Computed values

Calculations on monoclinic KMn2InCl8 (space group No. 12) with r2SCAN+U+rVV10 yield a volume of 26.2 Å³ per atom.
Calculations on rhombohedral Mn2CrTi3(PO4)6 (space group No. 146) with r2SCAN+U yield a volume of 12.3 Å³ per atom.
With r²SCAN, we obtain for orthorhombic DyCoC2 (space group No. 38) a volume of 11.8 Å³ per atom.
With r²SCAN, we obtain for Ir4Ge5 (space group P21/m) a volume of 15.9 Å³ per atom.
With r2SCAN+rVV10, we obtain for Ag2OsBr6 (space group R-3) a volume of 26.2 Å³ per atom.
Calculations on trigonal Nb3WFe8 (space group No. 156) with r²SCAN yield a volume of 13.5 Å³ per atom.
Calculations on monoclinic KReBr6 (space group No. 15) with r2SCAN+rVV10 yield a volume of 30.4 Å³ per atom.
Calculations on tetragonal Cu12AuGa3 (space group No. 123) with r²SCAN yield a volume of 12.4 Å³ per atom.
With r2SCAN+U, we obtain for cubic Ba2MgNpO6 (space group No. 225) a volume of 14.6 Å³ per atom.
Calculations on Ba4N2HCl (space group R-3m) with r2SCAN+rVV10 yield a volume of 25.4 Å³ per atom.
Calculations on monoclinic Sb2CNH3F14 (space group No. 11) with r2SCAN+rVV10 yield a volume of 12.2 Å³ per atom.
Calculations on Ba10Al3Ge7 (space group P63/mcm) with r²SCAN yield a volume of 34.5 Å³ per atom. In experiments on Ba10Al3Ge7 (P63/mcm), the volume is 33.89 Å³/atom (diffraction).
Calculations on triclinic C9H10Cl2CuN2 (space group No. 2) with r2SCAN+rVV10 yield a volume of 11.0 Å³ per atom. Experimentally, it has a volume of 12.22 Å³/atom (298 K, diffraction).
With r2SCAN+rVV10, we obtain for monoclinic C18H12N2NiO4 (space group No. 12) a volume of 10.7 Å³ per atom.
With r²SCAN, we obtain for orthorhombic Fe3GeC (space group No. 63) a volume of 10.8 Å³ per atom.
With r²SCAN, we obtain for orthorhombic Ni4Rh3Ir4 (space group No. 71) a volume of 12.8 Å³ per atom.